DFT results

rVV10 gives silicon(IV) fluoride in I$\bar{4}$3m, cubic (at 2 GPa) an average volume per atom of 13.5 Å^3/atom. When SiF4 (I-43m) at ambient pressure is measured, the volume is 15.83 Å³/atom (diffraction).

PBEsol+D3(BJ) gives Ga$_{2}$Al$_{3}$PN$_{4}$ in R3m, rhombohedral an average volume per atom of 12.2 Å^3/atom.

r2SCAN+SOC gives δ-Pd$_{2}$Al$_{3}$ (at 3 GPa) an average volume per atom of 15.6 Å^3/atom.

rev-vdW-DF2 gives HfZr$_{2}$MoN$_{4}$ in P3m1, trigonal an average volume per atom of 11.3 Å^3/atom.

PBEsol gives sodium nitrite in Imm2, orthorhombic (at 2.5 GPa) an average volume per atom of 12.2 Å^3/atom. When NaNO2 (Imm2) at ambient pressure is measured, the volume is 13.92 Å³/atom (diffraction).

SevenNet-l3i5 (machine-learned potential) predicts that V$_{2}$Pd$_{5}$Pt in I4/mmm, tetragonal (remark: not the ground state) has an average volume per atom of 14.9 Å^3/atom.

PET-OMAD-S (machine-learned potential) predicts that Sn$_{7}$Si in R3m, rhombohedral (-0.75% biaxial strain in the (11-20) plane) has an average volume per atom of 32.5 Å^3/atom.

PBEsol gives molybdenum triboride in R$\bar{3}$m, rhombohedral an average volume per atom of 9.0 Å^3/atom.

SevenNet-l3i5 (machine-learned potential) gives Sr$_{4}$PbSe$_{5}$ in I4/m, tetragonal an average volume per atom of 31.1 Å^3/atom.

HSE03 predicts that Zr$_{8}$Co$_{2}$NiPd in P422, tetragonal has an average volume per atom of 18.6 Å^3/atom.

PBEsol predicts that Au in R-3m has an average volume per atom of 17.0 Å^3/atom. Measurements on Au (Fm-3m) find a volume of 16.88 Å³/atom (293 K, diffraction).

r2SCAN+D3(BJ) gives Li$_{4}$NI in P4/nmm, tetragonal an average volume per atom of 20.8 Å^3/atom.